## Li3YAs2, (10-10) thin film, around 11 Å in thickness, indices relative to the ordered structure's axes, outermost Li exchanged for Na
vdW-DF-cx results
remark: doubtful: the gap is so narrow that the bands may be crossed or inverted
calculated band gap: 0.09 eV

## ordered ZnS0.2Se0.8 in I-4, no. 82
AK13 results
calculated band gap: 2.93 eV
measured: ZnS0.2Se0.8 (P63mc): band gap = 2.84 eV (nanostructure, UV-vis absorption edge)

## LaAgCuGe2 in I-4m2, (100) surface, 8.5 Å film
DFT-LDA results
calculated band gap: 0.00 eV

## (100) Pt3Cu4 surface in I4/mmm, no. 139, 4.1 Å thin film
HSE06 hybrid DFT results
calculated band gap: 0.00 eV

## (110) Ti4IrAu surface in P4/mmm, no. 123, 4.3 Å thin film
DFT (PBEsol) results
calculated band gap: 0.00 eV

## KLi2AsBr6 in R-3, no. 148
HSE06 hybrid DFT results
calculated band gap: 3.99 eV

## (110) Fe2PtPdNi2 surface in P4/mmm, no. 123, 5.6 Å thin film
HSE06 hybrid DFT results
calculated band gap: 0.00 eV

## WCoNi2 in I4/mmm
HSE06 hybrid DFT results
calculated band gap: 0.00 eV

## Si2CSn in Ama2
HSE06 hybrid DFT results
calculated band gap: 0.00 eV

## MgAg2SnSe4 in I-42m, no. 121
HSE06 hybrid DFT results
calculated band gap: 1.08 eV

## (10-10) Hf3RhCo2Al3 surface in P-62m, no. 189, 11.9 Å thin film
DFT (PBEsol) results
calculated band gap: 0.00 eV

## TaAlN2 in P3m1, (11-20) surface, 7.8 Å film
HSE06 hybrid DFT results
calculated band gap: 0.00 eV

## PbGeTeO6 in P312, no. 149
HISS+SOC results
calculated band gap: 4.19 eV

## Heusler Rh2CuSn in Fm-3m, (110) surface, 6.5 Å film
HSE06 hybrid DFT results
calculated band gap: 0.00 eV

## sodium perrhenate (NaReO4) in I41/a, no. 88, (001) face, 8.7 Å thin film
HSE06@PBE results
calculated band gap: 5.23 eV

## SnTeS4 in Pmn21, sheet, 1 layer
HISS results
calculated band gap: 1.60 eV

## (001) β-rubidium silanide surface, 13.2 Å thin film
DFT (PBEsol) results
calculated band gap: 2.07 eV

## (10-10) Ba2Al surface in P-62m, no. 189, 22.7 Å thin film
HSE03 results
calculated band gap: 0.00 eV

## (11-20) InSnSb surface in P63mc, no. 186, 8.5 Å thin film
HSE06 hybrid DFT results
calculated band gap: 0.00 eV

## Cs2AgAuBr6 in I4/mmm
HSE06@PBE results
calculated band gap: 1.26 eV

## CuAgSn8 in C222, no. 21
HSE06 hybrid DFT results
calculated band gap: 0.00 eV

## BiSbSe2Te in R3m, no. 160
HSE06@PBE results
calculated band gap: 0.96 eV
measured: BiSbSe2Te (tetradymite solid solution, R-3m): band gap = 0.3 eV (77 K, scanning tunneling spectroscopy)

## ordered Ba0.5Ca1.5PdO3 in C2, no. 5
HSE06 hybrid DFT results
calculated band gap: 2.18 eV

## NbCuTe2 in P21/m, (010) surface, 7.5 Å film
HSE06 hybrid DFT results
calculated band gap: 0.90 eV